{"formula": "C6Si5Sn", "sg": "No. 146", "case": "uniaxial [1-100] strain of -2.25%", "xc": "revPBE", "theoretical E_gap [eV]": 2.23}
{"formula": "C4HfNbTa4", "sg": "No. 12", "xc": "WC", "mean density of states in a window of roughly ±0.2 eV centred on EF [states/eV per atom]": 0.308}
{"formula": "Co3Cu2Ni3", "sg": "No. 99", "xc": "PBEsol", "density ρ [g/cm³]": 9.377, "mean NN distance [Å]": 2.448, "lattice parameter a [Å]": 3.495, "unit-cell parameter c [Å]": 6.956, "average of the 12 shortest interatomic distances from the Cu site [Å]": 2.468}
{"formula": "MgO2Zn", "sg": "No. 156", "case": "+3% (0001) biaxial strain", "observed": "Mg0.5Zn0.5O (alloy): band gap = 4.5 eV (film)", "xc": "HSE06", "theoretical E_gap [eV]": 3.37}
{"formula": "Se4SnZr", "sg": "No. 164", "xc": "GW (G0W0 from PBE)", "theoretical Eg (direct) [eV]": 1.451}
{"formula": "zircon-type LaO4V", "case": "+2% (100) biaxial strain", "xc": "r²SCAN", "remark": "doubtful", "mh* (harmonic average over directions) [m_e]": 1.540}
{"formula": "hexagonal CW", "sg": "No. 187", "case": "-2% (0001) biaxial strain", "xc": "PBE", "lowest zone-center optical phonon frequency (negative if imaginary) [cm⁻¹]": 583.0}
{"formula": "GaAl6N7", "sg": "R3m", "case": "+3% biaxial strain in the (0001) plane, other dimensions held", "xc": "PBEsol", "mh* (harmonic average over directions) [m_e]": 0.763, "strain-induced change in total energy [meV per atom]": 28.48, "average in-plane stress (tensile positive) [GPa]": 13.60}
{"formula": "LaAlPAs", "sg": "P3m1", "xc": "LDA", "average volume per atom [Å³/atom]": 27.5}
{"formula": "CoCu3", "sg": "No. 166", "xc": "EAM (force field)", "bulk modulus [GPa]": 134}
{"formula": "scheelite-type YAsO4", "sg": "I41/a", "observed": "bulk modulus = 149 GPa (powder, 295 K, synchrotron XRD in a diamond-anvil cell)", "xc": "PBEsol", "bulk modulus [GPa]": 156}
{"formula": "NiTiZn2", "sg": "No. 123", "xc": "SevenNet-0 (machine-learned potential)", "remark": "doubtful: it relaxed to a cell whose proportions differ from the given one's by over 8%", "lowest zone-center optical phonon frequency (negative if imaginary) [cm⁻¹]": 134.1}
{"formula": "TaWMo2", "sg": "P2/m", "case": "+2% biaxial strain in the (001) plane, other dimensions held", "xc": "r²SCAN", "mean density of states in a window of roughly ±0.2 eV centred on EF [states/eV per atom]": 0.395, "average vF [10⁵ m/s]": 7.268, "strain-induced change in total energy [meV per atom]": 23.25, "average in-plane stress (tensile positive) [GPa]": 11.02}
{"formula": "CuMnVF6", "sg": "P42nm", "xc": "MS2", "remark": "doubtful: it includes the strain energy of another functional's geometry", "ΔHf [eV/atom]": -2.34}
{"formula": "CuI", "case": "nanosheet", "xc": "PBEsol+D3", "conduction band minimum below the vacuum level [eV]": 1.99}
{"formula": "MoO8Ta3", "sg": "No. 8", "case": "6 GPa", "xc": "r²SCAN", "average volume per atom [Å³/atom]": 12.9}